r²SCAN, Reuss's bound at 300 K run on CaZrNi2As2 (space group P-3m1) finished: B_R (300 K, r2SCAN) = 98.8 GPa
DFT-r2SCAN run on BaGe3Pt (space group I4mm) finished: magnetization M = 0.00 μB/atom
r²SCAN, without spin-orbit coupling, over all directions run on Au2O3Sn (space group P212121) finished: conduction-band effective mass = 0.31 mₑ
DFT-r2SCAN run on Al3Cu2Th (space group P6/mmm) finished: enthalpy of formation = -0.46 eV/atom
DFT-r2SCAN run on Au3PbPd4 (space group I4/mmm) finished: compression modulus = 150 GPa
r²SCAN+rVV10 run on GaSeCl (space group Pnnm) finished: enthalpy of formation = -1.04 eV/atom
a search for surface states (r²SCAN) run on AsZn (space group Pbca) (remark: may differ on a face or cut of like energy) finished: computed energy depth to which empty surface states extend into the bandgap = 0.00 eV, computed energy by which filled surface states extend into the bandgap = 0.00 eV, computed energy range of the band gap covered by surface states = 0.00 eV
the study of adsorption in HSE06+D4 (starting from r²SCAN's structures) run on (10-14) AsPtSm surface (space group P63/mmc) finished: energy of adsorption of hydrogen from D4-corrected HSE06 = -1.05 eV, energy of adsorption of sulfur from D4-corrected HSE06 = -2.32 eV, HSE06+D4 adsorption energy difference (H minus S) = 1.27 eV
r²SCAN+rVV10, Reuss's bound at 300 K run on AuI7Pb2 (space group P-1) finished: B_R (300 K, r2SCAN) = 13.2 GPa
the study of doping limits (r²SCAN, against HSE06's band edges) run on ZrO2 (space group Pca21) finished: E_C − E_F at the n-type doping limit = 0.01 eV, p-type Fermi-level pinning energy above the valence-band maximum = 1.11 eV
DFT-r2SCAN run on Cu8HfMg3 (space group R3m) finished: enthalpy of formation = -0.14 eV/atom
r²SCAN+rVV10 run on Sc2Te (space group P4/nmm) finished: volume per atom = 22.6 Å³ per atom
DD-r²SCANH with spin-orbit coupling run on Sr2Zr7O16 (space group R-3) finished: energy by which the lowest direct gap exceeds the band gap with the DD-r2SCANH functional = 0.17 eV
r²SCANh run on Ge3P16Si4Zn8Zr (space group I-4) finished: computed E_g^SOC = 1.91 eV, density = 3.78 g/cc, energy above the convex hull of competing phases = 58 meV per atom
DFT-r2SCAN run on Tc3NiP4 (space group Pm), (011) surface, slab: large finished: N adsorption energy (r2SCAN) = 0.01 eV, O adsorption energy (r2SCAN) = 0.07 eV, E_ads(N) − E_ads(O) (r2SCAN) = -0.065 eV
GW (G0W0@r²SCAN) run on ordered Mg0.75Zn0.25O (space group Pm-3m), start: r²SCAN finished: computed energy band gap = 5.11 eV
DFT-r2SCAN run on CeIrZn2 (space group Cmcm), (100) surface finished: surface energy γ = 1.36 J m-2
PBE0 run on O32TaZr15 (space group P1) finished: volume per atom = 11.7 Å³ per atom
r²SCAN+rVV10 run on AgCd8Sb32Sn16Zn7 (space group P-4) finished: elastic shear modulus = 20 GPa, modulus of elasticity = 52 GPa
DFT-r2SCAN run on (010) PtSc2 surface (space group Pnma) finished: work function = 3.46 eV
DFT-r2SCAN run on N4UZr3 (space group P2/c) (remark: the magnetic order is undecided) finished: magnetization M = 0.00 μB/atom
DFT-r2SCAN run on Ru4ScTaTi2 (space group P4/mmm) finished: density = 9.92 g/cc, energy above the convex hull of competing phases = 21 meV per atom, crystal binding energy relative to isolated atoms = 6.56 eV/atom, DOS at E_F = 0.21 per eV per atom
DFT-r2SCAN run on (010) HfIrZr surface (space group Pnma) finished: surface energy γ = 1.98 J m-2
DFT-r2SCAN run on PrRh2Si2 (space group I4/mmm) finished: density = 7.80 g/cc, energy above the convex hull of competing phases = -84 meV per atom, DOS at E_F = 0.51 per eV per atom
r²SCAN+rVV10 run on HgLa2Sb4 (space group P-4m2) finished: magnetization M = 0.00 μB/atom
DFT-r2SCAN run on Ti35V (space group P-6m2) finished: magnetization M = 0.00 μB/atom
DFT-HSE06 run on O9Sr3W2 (space group C2/c) finished: computed minimum vertical gap between the valence and conduction bands = 4.45 eV, computed E_g^SOC = 4.39 eV, density = 7.08 g/cc, energy above the convex hull of competing phases = 32 meV per atom
r²SCAN+rVV10 run on AgKS4Y2 (space group Cmcm) finished: magnetization M = 0.00 μB/atom
r²SCAN+rVV10 run on Ge4Se9 (space group Pca21) finished: volume per atom = 29.2 Å³ per atom; vs measured: volume 28.94 Å³/atom (291 K, diffraction)
r²SCAN+rVV10 run on ordered Ga0.5Al1.5O3 (space group R-3) finished: magnetization M = 0.00 μB/atom
DFT-r2SCAN run on Li2PdO3 (space group C2/m) finished: volume per atom = 9.0 Å³ per atom
G0W0@r²SCAN (with r²SCAN's spin-orbit coupling added) run on PbZrO4 (space group P2/c) finished: computed lowest direct G₀W₀ quasiparticle gap including SOC = 3.54 eV, computed G₀W₀+SOC gap difference E_g(direct) − E_g(fundamental) = 0.14 eV